Simulation summary

crystal, space group, system, theory, remark, result, expt.
V2TeSe6, P-31m, -, HSE12, -, theoretical E_g 0.00 eV, -
CrV2WN4, P3m1, "P3m1 chemical order, 14% hetero-pairs", MS0, -, density of states within about 0.4 eV of the Fermi energy 0.540 states/eV per atom, -
KSrSb, P4/nmm, -, DFT (PBEsol), -, θ_D from the mean sound velocity 131.1 K, -
Mg2ZnO3, I4/mmm, -0.5% biaxial strain in the (100) plane, MACE-MPA-0 (machine-learned potential), -, E(ε) − E(0) 0.509 meV/atom; average in-plane stress (tensile positive) -1.668 GPa, -
CaLaIrCo, Amm2, -, r2SCAN meta-GGA, -, density of states within about 0.2 eV of the Fermi energy 0.644 states/eV per atom; average band velocity magnitude at E_F 2.580 10⁵ m/s; near-E_F spin polarization -32.36 %; maximum spin magnetic moment on a single atom 1.209 μB, -
ZnCdSe4, P21/c, -, SCAN+rVV10, -, CBM effective mass 0.34 m_e, -
ReTe2Cl12, P-1, uniaxially strained by -1.2% along [001], r2SCAN-L, -, theoretical E_g 1.21 eV, -
BaZrO3, I4/mcm, -, DFT (PBEsol), -, E_f -3.39 eV per atom, "BaZrO3 (cubic perovskite, Pm-3m): formation enthalpy = -1780 kJ/mol (powder, 298.15 K, emf third-law analysis combined with binary oxide data)"
Hf2W2N3, Imm2, -2% (010) biaxial strain, mBEEF, -, theoretical E_g 0.00 eV, -
Cu2Te, P21/c, -, rVV10, -, θ_D from the mean sound velocity 215.5 K, "Cu2Te (hexagonal, P6/mmm): Debye temperature = 220 K"
fluorite-type SiO2, -, -, DFT (PBEsol), -, theoretical E_g 1.89 eV, SiO2 (phase not stated): band gap = 9.2 eV
InSeO3H, P-1, -, r2SCAN meta-GGA, -, lattice parameter a 3.791 Å; cell parameter along the b axis 6.603 Å; cell parameter along the c axis 6.646 Å; mass density 5.005 g/cm3; average nearest-neighbour interatomic distance 1.752 Å, -
TiRh, P4/mmm, "uniaxially strained by +3% along [001], zero transverse strain", TM, -, "average band velocity magnitude at E_F 3.468 10⁵ m/s; E(ε) − E(0) 9.944 meV/atom; σ (uniaxial, tension positive) 8.027 GPa", -
Ti4CoPd, P4/mmm, -, r2SCAN meta-GGA, -, density of states within about 0.2 eV of the Fermi energy 0.667 states/eV per atom; near-E_F spin polarization 6.57 %; maximum spin magnetic moment on a single atom 1.223 μB, -
NbNi4, I4/m, -, LDA+SOC, -, density of states within about 0.2 eV of the Fermi energy 1.162 states/eV per atom, -
Ta3Cr3Ge2, R32, -, PBEsol+DMFT, -, largest long-lived d-shell local moment in the paramagnetic state 0.263 μB; maximum instantaneous local moment of a d shell 1.990 μB; quasiparticle mass enhancement 1.266, -
BeCN2, I-42d, +0.75% biaxial strain in the (001) plane, PBE0, -, theoretical E_g 6.67 eV, -
Mn2Fe4CoNi5, Pmm2, uniaxially strained by +1% along [010], MEAM (force field), -, "E(ε) − E(0) 0.603 meV/atom; σ (uniaxial, tension positive) 1.696 GPa", -
In2Al10AsP7Sb4, Cm, -, SevenNet-0 (machine-learned potential), -, lowest zone-center optical phonon frequency (negative if imaginary) 27.71 cm-1, -
NiAgCu3, Cm, -, DFT (PBEsol), -, average volume per atom 12.2 Å^3/atom, -
Ge4SnSe2Te3, R3m, -, BEEF-vdW, -, theoretical lowest direct bandgap 0.648 eV, -
Hg3BiI3, Pm, uniaxially strained by -4.5% along [010], r2SCAN meta-GGA, doubtful: two programs disagree under PBEsol, first-shell Hg bond distance (max.) 3.232 Å, -
TiAlTa2O8, P2, -, DFT (PBEsol), -, average volume per atom 10.5 Å^3/atom, -
Pd2AgCu3, P4/mmm, -, MACE-MPA-0 (machine-learned potential), -, lowest zone-center optical phonon frequency (negative if imaginary) 96.43 cm-1, -